Simulation summary

Formula & Space group & System & expt. & Functional & Remark & Result \\
\hline
Pb2SSe & R-3m & (11-20) surface, 10.6 Å film & - & revPBE & - & conduction band minimum below the vacuum level 4.15 eV \\
ordered Zr$_{0.5}$Hf$_{0.5}$O$_2$ & Pmmn & - & - & LDA & - & cell volume per atom 10.6 Å^3/atom \\
YAl$_4$N$_5$ (100) & C2/m & 8.7 Å film & - & PBEsol & - & work function φ 4.81 eV \\
NbSiAs & P4/nmm & - & - & PET-MAD-S 1.6 (machine-learned potential) & - & E$_f$ -0.64 eV per atom \\
fluorite-type AuGa$_2$ (110) & - & 6.6 Å film & - & PBE & - & surface energy 0.65 J/m2 \\
Ag$_3$ClBr$_2$ & P$\bar{3}$m1 & $\mathrm{Hg_{Ag}}$ defect (next to 3 Br and 3 Cl), 1 in 12 & - & PBE & - & ΔE$_{sub}$ 0.52 eV \\
NbW2MoS8 & P3m1 & neutral S vacancy (site 8 of 8), 36-atom cell, from the pure elements & - & PBE+rVV10L & doubtful: it includes the strain energy of another functional's geometry & E$_{form}$ 3.04 eV \\
AgAlTe$_2$ & R$\bar{3}$m & $\mathrm{V_{Te}}^{0}$ defect, 28-atom cell, from the pure elements & - & RPBE & doubtful: it includes the strain energy of another functional's geometry & E$_{form}$ 0.22 eV \\
Ti$_7$C$_2$N$_5$ (100) & C2/m & 9.4 Å film & - & PBEsol & - & ⟨d$_{NN}$⟩ 2.016 Å; height difference between the highest and lowest nuclei in the film 8.743 Å; minimum distance between any two atoms 1.899 Å \\
AgCuIn$_4$ (100) & I422 & 10.3 Å film & - & PBE & - & surface energy 0.51 J/m2 \\
MgScGe$_2$ (010) & Amm2 & 8.1 Å film & - & PBE & - & mean density of states in a window of roughly ±0.2 eV centred on E$_F$ 0.551 states/eV per atom \\
delafossite PdCoO$_2$ (11$\bar{2}$0) & - & 5.6 Å film & - & PBEsol & - & surface energy 1.76 J/m2 \\
ZrTiO4 & P2/c & - & ZrTiO4 (alloy, Pbcn): band gap = 3.65 eV (diffuse reflectance at room temperature) & PBE & - & calculated E$_g$^dir 2.757 eV \\
alpha-GeSe & - & 2D sheet, 4 layers & GeSe (orthorhombic layered, Pnma): ionisation energy = 5.48 eV (XPS) & rev-vdW-DF2 & - & ionization potential 4.72 eV \\
LiAuSn & P63/mmc & (11-20) surface, 9.5 Å film & - & PBE & - & calculated VBM–CBM gap 0.00 eV \\
PtPdSi2 & Pmn21 & (010) surface, 11.1 Å film & - & r²SCAN & doubtful: it includes the strain energy of another functional's geometry & surface energy 1.65 J/m2 \\
Mg2HfGeO6 & Cm & - & - & MACE-MPA-0 (machine-learned potential) & doubtful: it relaxed to a cell whose proportions differ from the given one's by over 8% & K$_0$ 121 GPa \\
RhCo (11$\bar{2}$0) & P$\bar{6}$m2 & 8.0 Å film & - & LDA & doubtful: it includes the strain energy of another functional's geometry & surface energy 2.88 J/m2 \\
HfZrSeS$_3$ & - & 2D sheet & - & PET-OMAD-S (machine-learned potential) & - & E$_f$ -1.52 eV per atom \\
Mo$_2$Pt$_3$Pd & Pmm2 & - & - & PBEsol & - & E$_f$ -0.35 eV per atom \\
ordered Sc$_{0.5}$Ga$_{0.5}$N & R$\bar{3}$m & - & - & PBEsol & - & E$_f$ -1.10 eV per atom \\
1T-PtSe2 & P-3m1 & - & - & r²SCAN & - & mean density of states in a window of roughly ±0.2 eV centred on E$_F$ 0.165 states/eV per atom \\
ordered Ge$_{2.5}$Si$_{0.5}$N$_4$ & I$\bar{4}$ & $\mathrm{O_{i}}^{0}$ defect, 28-atom cell, from the pure elements & - & PBEsol+D3(BJ) & doubtful: it includes the strain energy of another functional's geometry & E$_{form}$ 0.76 eV \\
Ti$_2$Al$_2$CN (010) & Imm2 & 4.2 Å film & - & PBEsol & - & surface energy 1.39 J/m2 \\
lacunar spinel GaNb$_4$Se$_8$ & - & $\mathrm{V_{Nb}}^{0}$ defect, 26-atom cell, from the pure elements & - & PBE & doubtful: it includes the strain energy of another functional's geometry & E$_{form}$ 2.69 eV \\
TiVO3 & R3c & - & - & revPBE & - & calculated VBM–CBM gap 0.00 eV \\
HfZr$_2$Se$_6$ & - & $\mathrm{S_{Se}}$ defect in a sheet, 1 in 24 & - & r2SCAN+rVV10 & - & ionization potential 5.85 eV \\
orthorhombic SnSe & Pnma & 2D sheet, 2 layers & SnSe (alpha phase, Pnma): band gap = 1.4 eV (few layers, film, 6 layers, 4.2 K, scanning tunneling spectroscopy) & LDA & - & calculated VBM–CBM gap 0.80 eV \\
ZrMoS$_4$ & Pmmn & 2D sheet, 1 layer & - & PBE+D3(BJ) & - & cleavage energy E$_{cl}$ 0.50 J/m2 \\
PtSSe & P2/m & - & - & optB88-vdW & - & mean density of states in a window of roughly ±0.4 eV centred on E$_F$ 0.182 states/eV per atom \\
1T-TaS$_2$ & P$\bar{3}$m1 & 2D sheet, 3 layers & TaS2 (P-3m1): work function = 5.2 eV & r2SCAN+rVV10 & - & work function φ 5.18 eV \\
InSb-I & - & - & formation enthalpy = -30.5 kJ/mol (cubic, 298 K) & LDA & doubtful: it includes the strain energy of another functional's geometry & E$_f$ -0.09 eV per atom \\